Q: What does LMBJ give for rhombohedral RbLaS2 in No. 166 (remark: doubtful)?
A: The hole conductivity effective mass (directional harmonic mean) is 1.217 mₑ.

Q: What does SCAN+rVV10 give for TiS3 in P21/m (+3% shear strain between [010] and [001]) (remark: doubtful)?
A: The hole conductivity effective mass (directional harmonic mean) is 0.672 mₑ.
Experiment gives unstrained TiS3 (P21/m) a hole mass of 0.95 m_e (along b, nano-ARPES).

Task: estimate the vdW-DF2 result for monoclinic PbTiAs2O8 in No. 12 ((010) biaxial strain, ε = +1.5%) (remark: doubtful).
Answer: hole conductivity effective mass (directional harmonic mean) 2.374 mₑ

Task: estimate the GLLB-SC result for trigonal Ba2MgS3 in No. 164.
Answer: hole conductivity effective mass (directional harmonic mean) 0.650 mₑ

Task: estimate the DFT-r2SCAN result for rhombohedral SrMg2P2O8 in No. 160 (remark: doubtful).
Answer: hole conductivity effective mass (directional harmonic mean) 4.337 mₑ

Q: What does DFT-PBEsol give for rhombohedral ordered In0.4Al0.6P in No. 160 ((0001) biaxial strain, ε = -2%)?
A: The hole conductivity effective mass (directional harmonic mean) is 0.310 mₑ, the E_strained − E_unstrained is 9.501 meV per atom and the half-trace of the in-plane stress tensor (compression negative) is -3.455 GPa.

Q: What does DFT-PBEsol give for orthorhombic ScInSi2O7 in No. 74 ((001) biaxial strain, ε = -3%) (remark: doubtful)?
A: The hole conductivity effective mass (directional harmonic mean) is 1.433 mₑ.

Task: estimate the optB86b-vdW result for monoclinic NaHSe in No. 11 ([001]–[010] shear strain: +0.75%).
Answer: hole conductivity effective mass (directional harmonic mean) 0.696 mₑ

Q: What does rVV10 give for monoclinic ScSbSe3 in No. 11 ((001) biaxial strain, ε = +0.8%)?
A: The hole conductivity effective mass (directional harmonic mean) is 0.536 mₑ, the E_strained − E_unstrained is 0.924 meV per atom and the half-trace of the in-plane stress tensor (compression negative) is 0.673 GPa.

Q: What does DFT-PBEsol give for rhombohedral CaAl2ZrO6 in No. 155?
A: The hole conductivity effective mass (directional harmonic mean) is 0.979 mₑ.

Q: What does mTASK give for AgYS2O8 in C2/m (remark: doubtful)?
A: The hole conductivity effective mass (directional harmonic mean) is 4.137 mₑ.

Task: estimate the DFT-PBEsol result for SrO2 in Pnma (remark: doubtful: the result may have an error that comes from the set-up or the analysis).
Answer: hole conductivity effective mass (directional harmonic mean) 1.944 mₑ